{"formula": "AgCo5Ti4", "sg": "P4/mmm", "case": "(110)-oriented surface, 6.3 Å slab", "xc": "DFT (r2SCAN)", "electron work function [eV]": 4.42}
{"formula": "BrGaS", "sg": "Pmn2_1", "case": "2D sheet, 1 ML", "xc": "DFT (LDA)", "electron affinity (EA) [eV]": 3.95}
{"formula": "AgCl6Rb2Rh", "sg": "Fm-3m", "case": "(110)-oriented surface, 10.5 Å slab", "xc": "DFT (r2SCAN)", "electron affinity (EA) [eV]": 5.63}
{"formula": "Sr3Ga4", "sg": "Immm", "xc": "SOGGA", "density of states N(E) averaged over approximately EF ± 0.2 eV [states/eV per atom]": 0.663}
{"formula": "As2HfMg", "sg": "R-3m", "case": "(10-10)-oriented surface, 4.4 Å slab", "xc": "hybrid DFT (HSE06)", "electron work function [eV]": 4.62}
{"formula": "hexagonal MnCoGe", "sg": "P63/mmc", "case": "Ir substituting for Co, 1 in 12", "xc": "DFT-PBEsol", "energy of substitution [eV]": 0.36}
{"formula": "MgTiO3", "sg": "P-1", "xc": "DFT-PBEsol", "remark": "without LO-TO splitting", "highest Γ-point phonon frequency [cm^-1]": 853, "measured": "MgTiO3 (R-3): highest zone-centre phonon 714 cm⁻¹ (powder, 293 K, Raman spectroscopy)"}
{"formula": "MoIrAl", "sg": "Imma", "case": "(100) surface, 13.7 Å film", "xc": "hybrid DFT (HSE06)", "density of states N(E) averaged over approximately EF ± 0.2 eV [states/eV per atom]": 0.456}
{"formula": "Ge2SeTe", "sg": "R3m", "xc": "hybrid DFT (HSE06)", "unit-cell parameter a [Å]": 4.054, "unit-cell edge length c [Å]": 21.29, "density [g cm⁻³]": 5.784, "avg. NN distance rNN [Å]": 2.726, "separation of the closest pair of atoms [Å]": 2.663}
{"formula": "Mg7NiO8", "sg": "P4/mmm", "xc": "HLE17", "maximum local spin moment [Bohr magnetons]": 1.595}
{"formula": "TiPt7", "sg": "C2/m", "case": "Mo substituting for Ti, 1 in 4", "xc": "DFT-PBEsol", "density of states N(E) averaged over approximately EF ± 0.4 eV [states/eV per atom]": 0.915}
{"formula": "HgPH3", "sg": "P21/m", "case": "sheet, 2 layers", "xc": "DFT (r2SCAN)", "optical absorption of the free-standing film at λ = 589 nm [%]": 0.000, "optical absorption of the free-standing film at λ = 193 nm [%]": 8.756}
{"formula": "MnFeAl2", "sg": "I-4m2", "case": "(100) surface, 7.2 Å film", "xc": "DFT-PBEsol", "avg. NN distance rNN [Å]": 2.522, "z_max − z_min of the slab's atomic positions [Å]": 5.502, "separation of the closest pair of atoms [Å]": 2.449}
{"formula": "LaRuSn3", "sg": "I4mm", "case": "(100)-oriented surface, 9.5 Å slab", "xc": "DFT (LDA)", "remark": "doubtful", "density of states N(E) averaged over approximately EF ± 0.2 eV [states/eV per atom]": 0.652}
{"formula": "ordered Mg0.5Hg0.5S", "sg": "Cm", "case": "Au substituting for Mg (site 2 of 2), 1 of 8 replaced", "xc": "DFT-PBEsol", "energy of substitution [eV]": 3.83}
{"formula": "Mg4NbRh5", "sg": "P4/mmm", "case": "(110)-oriented surface, 8.8 Å slab", "xc": "r2SCAN+D3(BJ)", "density of states N(E) averaged over approximately EF ± 0.2 eV [states/eV per atom]": 0.549}
{"formula": "Sc3CAs", "sg": "Cmcm", "case": "(100) surface, 7.1 Å film", "xc": "r2SCAN+SOC", "density of states N(E) averaged over approximately EF ± 0.2 eV [states/eV per atom]": 0.734}
{"formula": "AgO6Sr2W", "sg": "C2/m", "xc": "r2SCAN+D3(BJ)-ATM", "density of states N(E) averaged over approximately EF ± 0.4 eV [states/eV per atom]": 0.218}
{"formula": "Ag4Au4Sn", "sg": "Imm2", "xc": "HSE12s", "calculated electronic band gap [eV]": 0.00}
{"formula": "ordered SrPbSi0.25Ge0.75", "sg": "Pm", "xc": "hybrid DFT (HSE06)", "remark": "doubtful: it includes the strain energy of another functional's geometry", "heat of formation [eV per atom]": -0.32}
{"formula": "Ag3Pt13", "sg": "Amm2", "case": "Au substituting for Ag (next to 1 Ag and 11 Pt), 1 of 6 replaced", "xc": "DFT-PBEsol", "density of states N(E) averaged over approximately EF ± 0.4 eV [states/eV per atom]": 1.241}
{"formula": "FeGaSe8V3", "sg": "R3m", "case": "neutral Se vacancy (next to 1 Fe, 1 Ga and 2 V), 26 atoms per supercell", "xc": "hybrid DFT (HSE06)", "net spin magnetization integrated over the cell [Bohr magnetons]": 13.83, "maximum local spin moment [Bohr magnetons]": 3.393}
{"formula": "S6Se2Sn3Ta", "sg": "Pm", "xc": "r2SCAN+rVV10", "optical constant n at 589 nm": 2.702, "589 nm extinction coefficient": 0.595, "optical constant n at 193 nm": 2.370, "193 nm extinction coefficient": 2.230}
{"formula": "MnCo2Al3", "sg": "P4/mmm", "case": "(110) surface, 8.0 Å film", "xc": "DFT-PBEsol", "calculated electronic band gap [eV]": 0.00}
{"formula": "Rh3AuZn4", "sg": "Pmmm", "case": "Al substituting for Zn (next to 4 Au and 4 Rh), 1 in 16", "xc": "hybrid DFT (HSE06)", "energy of substitution [eV]": -1.29}
{"formula": "BaMg2Sb2", "sg": "P-3m1", "xc": "DFT-PBEsol", "atomic volume [Å³/atom]": 31.6, "measured": "volume 31.92 Å³/atom (diffraction)"}
{"formula": "LaNi6Ge4", "sg": "P-6m2", "case": "Zn substituting for Ge (9-fold site), 1 in 12", "xc": "PET-OMat-S (machine-learned potential)", "energy of substitution [eV]": 0.88}
{"formula": "Nb2ScSi2", "sg": "P4/mbm", "case": "neutral Nb vacancy, 30-atom supercell, referenced to the pure elements", "xc": "hybrid DFT (HSE06)", "remark": "doubtful: it includes the strain energy of another functional's geometry", "ΔEf [eV]": 4.12}
{"formula": "ordered YbNi2As0.5P1.5", "sg": "Amm2", "xc": "DFT-PBEsol", "remark": "doubtful: it relaxed to a cell whose proportions differ from the given one's by over 8%", "heat of formation [eV per atom]": -0.97}
{"formula": "Ca3FeN3", "sg": "Cmcm", "case": "(001)-oriented surface, 5.0 Å slab", "xc": "hybrid DFT (HSE06)", "magnetization M [μB per atom]": 0.43}
{"formula": "Cs2GeF2Br3Cl", "sg": "Fmm2", "xc": "PET-MAD-S 1.6 (machine-learned potential)", "atomic volume [Å³/atom]": 31.4}
{"formula": "Br5InNa4", "sg": "I4/m", "case": "(100)-oriented surface, 14.4 Å slab", "xc": "hybrid DFT (HSE06)", "avg. NN distance rNN [Å]": 2.930, "z_max − z_min of the slab's atomic positions [Å]": 13.24, "separation of the closest pair of atoms [Å]": 2.812}